DFT results

Formula; Space group; Case; expt.; Theory; Remark; Result
Al₂Cu; P3̄m1, No. 164; (112̄0)-plane biaxial strain: +3%; -; PBE; -; lowest optical phonon at the zone centre (negative if imaginary) 134.8 cm⁻¹
MgZnO₂; R3m, No. 160; (0001)-plane biaxial strain: -2.4%; -; PBEsol; -; "energy relative to the unstrained cell 11.51 meV/atom; mean in-plane stress, positive in tension -6.397 GPa"
AuC₆; P6/mmm, No. 191; at 6 GPa; -; PBEsol; -; change in volume -11.65 %
SnPtS₄; P2/m, No. 10; -; -; LDA; -; lowest optical phonon at the zone centre (negative if imaginary) 104.1 cm⁻¹
Ba₃P₂O₈; R3̄m, No. 166; -; a = 5.604 Å (single crystal, single-crystal diffraction), density 5.25 g/cm³; PBEsol; -; "lattice constant a 5.596 Å; lattice constant c 21.01 Å; density 5.263 g/cm³; mean distance to the nearest neighbour 1.812 Å"
buetschliite (K₂CaC₂O₆); -; -3% biaxial (101̄0) strain at constant perpendicular cell length; unstrained K2CaC2O6 (R-3m): highest zone-centre phonon 1401 cm⁻¹ (Raman spectroscopy); PBEsol; without LO-TO splitting; top optical phonon 1447 cm⁻¹
In4Al2P3Sb3; P3m1; +0.75% uniaxial strain along [0001]; -; PBEsol; -; volume 28.2 Å³ per atom
α-Sn; Fd-3m; -; -; LDA; -; density of states at the Fermi level 0.078 states/eV per atom